Within SevenNet-0 (machine-learned potential), HfNb3O8 (C222, no. 21) (remark: doubtful: it relaxed to a cell whose proportions differ from the given one's by over 8%; without LO-TO splitting) is found to have a top optical phonon of 653 cm-1.
Li4SbNbO6 (C2, no. 5) was studied in MACE-MPA-0 (machine-learned potential) (remark: without LO-TO splitting), where its top optical phonon equals 595 cm-1.
Within PET-OMat-S+D3(BJ) (machine-learned potential), Al4Se3S (P3m1, no. 156) (remark: without LO-TO splitting) is found to have a top optical phonon of 461 cm-1.
Experiment gives unstrained SiO2 (rutile (stishovite), P42/mnm) a highest zone-centre phonon of 967 cm⁻¹ (Raman scattering). Within DFT-PBE, SiO2 (P6322) (+2.4% biaxial strain in the (0001) plane, other dimensions held) (remark: without LO-TO splitting) is found to have a top optical phonon of 1211 cm-1.
Within DFT-PBE, BiAuSr (P63/mmc, no. 194) (+0.5% (10-10) biaxial strain) (remark: without LO-TO splitting) is found to have a top optical phonon of 118 cm-1.
SnPbBa2O6 (Fm-3m, no. 225) was studied in MACE-MPA-0 (machine-learned potential) (remark: without LO-TO splitting), where its top optical phonon equals 671 cm-1.
SnSi5C6 (P31m, no. 157) was studied in DFT-PBE (remark: without LO-TO splitting), where its top optical phonon equals 848 cm-1.
SnSiO4 (C2, no. 5) was studied in MACE-MPA-0+D3(BJ) (machine-learned potential) (remark: without LO-TO splitting), where its top optical phonon equals 1111 cm-1.